Experiment gives PuBi (Fm-3m) an ordered moment of 0.5 μB (for Pu). PuBi [Fm-3m] was studied in PBEsol+SOC, where its density of states within about 0.2 eV of the Fermi energy equals 3.603 states/eV per atom, its maximum local spin moment equals 4.718 μB and its maximum absolute m_orb over all atomic sites equals 2.964 μB.
Pd2AuIn [P4/mmm] was studied in DFT (r2SCAN), where its formation energy from the elements equals -0.48 eV atom⁻¹.
NbW2Mo8 [C2/m, #12] was studied in DFT (r2SCAN), where its V/N equals 15.9 Å^3/atom.
When NiAl (CsCl type (B2), Pm-3m) is measured, the Poisson's ratio is 0.31. NiAl [R-3m, #166] was studied in EAM (force field), where its C44 equals 57.98 GPa, its Poisson's ratio ν_H in the Hill approximation equals 0.322, its polycrystalline longitudinal sound velocity equals 6.313 km s⁻¹, its transverse sound velocity v_t of the polycrystalline aggregate equals 3.238 km s⁻¹ and its elastic-constant Debye temperature T_D equals 468.6 K.
Sr2LuBiO6 [C2/m] (+1.6% biaxial strain in the (010) plane) was studied in DFT (PBEsol), where its V/N equals 14.8 Å^3/atom.
MgIrSn2 [Cmcm, #63] (+3% uniaxial strain along [001], other dimensions held) was studied in DFT (r2SCAN), where its average nearest-neighbor distance equals 2.769 angstrom, its shortest bond length from Ir to its first coordination sphere equals 2.752 angstrom and its first-shell Ir bond distance (max.) equals 2.931 angstrom.
TiPdGe [P-62m, #189] (+2.4% uniaxial strain along [0001], other dimensions held) was studied in DFT (r2SCAN), where its density of states within about 0.2 eV of the Fermi energy equals 0.536 states/eV per atom, its strain energy per atom equals 5.918 meV/atom and its uniaxial stress (tension positive) equals 4.727 GPa.
Within DFT (r2SCAN), ZrPb2 [Fddd] is found to have a density of states within about 0.4 eV of the Fermi energy of 0.585 states/eV per atom.
SrPbF6 [R-3, #148] was studied in PET-MAD-S 1.6+D3(BJ) (machine-learned potential), where its shear modulus (VRH average) equals 22.04 GPa, its Hill-averaged Young's modulus equals 57.87 GPa, its C11 equals 89.84 GPa, its C12 equals 34.83 GPa, its C13 equals 20.63 GPa and its C33 equals 134.5 GPa.
Ge6H12N3OP [R3m, #160] was studied in r2SCAN+D3(BJ), where its V/N equals 13.3 Å^3/atom.
CSe2 [P4_2/mnm, #136] (at 1.5 GPa) was studied in rVV10, where its electron effective mass m* equals 0.66 mₑ.
Within DFT (PBEsol), TiFe3Al2 [P4/mmm, #123] is found to have a density of states within about 0.2 eV of the Fermi energy of 0.987 states/eV per atom, a spin polarisation of the electronic states near the Fermi level of -52.57 %, a shear modulus (VRH average) of 107.3 GPa, a Hill-averaged Young's modulus of 271.6 GPa, a C11 of 325.1 GPa and a C12 of 121.8 GPa.
Within rigid-ion Morse (force field), Mg4Zn3O7 [R3m, #160] (remark: without LO-TO splitting) is found to have a highest Γ-point phonon frequency of 722 cm⁻¹.
Within HSE06+D3, thiourea (CH4N2S) phase VI (at 3 GPa) is found to have a computed E_gap of 4.23 eV.
As measured, unstrained VPt3 (phase not stated) has an ordered moment of 1 μB (for V, 1.7 K, atomically ordered). L12 VPt3 (+3% biaxial strain in the (001) plane) was studied in DFT (PBEsol), where its density of states within about 0.2 eV of the Fermi energy equals 1.111 states/eV per atom, its spin polarisation of the electronic states near the Fermi level equals 74.12 %, its maximum local spin moment equals 1.396 μB and its average in-plane normal stress (+ tensile, − compressive) equals 9.355 GPa.
W2Mn3Co [R-3m, #166] was studied in SevenNet-0 (machine-learned potential), where its C44 equals 39.90 GPa, its Poisson's ratio ν_H in the Hill approximation equals 0.414, its polycrystalline longitudinal sound velocity equals 5.050 km s⁻¹, its transverse sound velocity v_t of the polycrystalline aggregate equals 1.932 km s⁻¹ and its elastic-constant Debye temperature T_D equals 281.2 K.
Pt4GeS5 [R-3m, #166] was studied in DFT (PBEsol), where its V/N equals 15.8 Å^3/atom.
NbCo6Ti5 [Cmmm] (at 2 GPa) was studied in DFT (PBEsol), where its V/N equals 12.8 Å^3/atom.
Ir2Rh4Al3Cd3 [Pmmm, #47] was studied in DFT (r2SCAN), where its D_calc equals 11.36 g/cm³, its average nearest-neighbor distance equals 2.624 angstrom, its a equals 3.017 angstrom, its lattice parameter b equals 6.510 angstrom, its c-axis length equals 9.040 angstrom and its average of the 8 shortest interatomic distances from the Cd site equals 2.806 angstrom.
Mg3Hg3Se2Te4 [P3m1, #156] was studied in DFT (PBEsol), where its incompressibility equals 41 GPa.
ZrS2 [P6_3mc, #186] (on the lattice of ZrSe2) was studied in HSEsol, where its computed minimum vertical band gap equals 2.472 eV.
PdPtFe6 [P-6m2] was studied in hybrid DFT (HSE06), where its density of states within about 0.2 eV of the Fermi energy equals 0.418 states/eV per atom, its spin polarisation of the electronic states near the Fermi level equals -58.88 % and its maximum local spin moment equals 3.297 μB.
Within HISS+SOC, Nb16CuPt [Cmmm, #65] (+1.6% biaxial strain in the (010) plane) is found to have a computed E_gap of 0.00 eV.
Within DFT (r2SCAN), Au6InO8 [Fm-3m] is found to have a computed E_gap of 0.00 eV.